Simulation summary

compound; symmetry; case; observed; theory; remark; result
B1 FK; -; -; zone-centre TO phonon 191 cm⁻¹ (table mostly at 300 K); BLYP; -; TO phonon at Γ 162 cm⁻¹
Ca2O7Si2Zn; P-42_1m; -; static permittivity 11 (polycrystal, microwave measurement); r2SCAN+D3; -; static dielectric constant 10
alpha-C2SiTi3; -; -; shear modulus 133 GPa (approximate), Young's modulus 320 GPa (approximate value), Poisson's ratio 0.192 (polycrystal, 298 K, resonant ultrasound spectroscopy); BLYP; -; "isotropic shear modulus 122 GPa; isotropic Young's modulus 294 GPa; isotropic Poisson's ratio 0.204; elastic constant C11 330 GPa; elastic constant C12 83.6 GPa; elastic constant C13 87.1 GPa"
rock-salt ClLi; Fm-3m; with r2SCAN cell and atomic positions; cohesive energy 3.4 eV per atom; diffusion Monte Carlo; -; cohesive energy 3.58 eV per atom
V6O13; C2/m; -; -; RPBE; it relaxed far from the starting structure; "spin moment of V 0.81 μB; spin moment of O 0.13 μB"
Ba4Cl2Ge3S9; P6_3; -; volume 27.96 Å³/atom (293 K, diffraction); rev-vdW-DF2; -; volume 28 Å³/atom
GdCd4O(BO3)3; Cm; -; -; DFT-r2SCAN; -; cohesive energy 5.27 eV per atom
rock-salt SnTe; -; -; band gap 0.18 eV (rock salt); B3LYP; -; computed least direct gap 0.98 eV
A15 Nb3Pb; -; -; volume 18.96 Å³/atom (diffraction); BLYP; -; volume 20 Å³/atom
F4OW; P-1; -; -; PBE+U; it relaxed far from the starting structure; "lattice constant a 5.874 Å; lattice constant b 9.314 Å; lattice constant c 9.423 Å; cell angle α 110.38 degrees; cell angle β 91.45 degrees; cell angle γ 90.81 degrees"
CKN; Pmmn; -; CKN (cubic, Fm-3m): bulk modulus 14.3 GPa (single crystal, 298 K, derived from single-crystal elastic constants); vdW-DF-cx; -; bulk modulus 16 GPa
CdCsInTe3; C2/c; -; volume 39.58 Å³/atom (293 K, diffraction); revPBE+D3; it relaxed far from the starting structure; volume 39 Å³/atom
skutterudite CoAs3; Im-3; -; -; revPBE+D3; without LO-TO splitting; highest zone-center phonon frequency 341 cm-1
La4FeSb2S10; Pbcm; -; volume 22.43 Å³/atom (293 K, diffraction); BLYP; -; volume 24 Å³/atom
OSeTh; P4/nmm; -; band gap 1.65 eV (single crystal, single-crystal optical absorption); DFT (LDA); -; computed band gap 0.5 eV
permingeatite (Cu3SbSe4); -; -; a = 5.654, c = 11.256 Å (298 K); HSE06+D3; -; "lattice constant a 5.586 Å; lattice constant c 11.151 Å"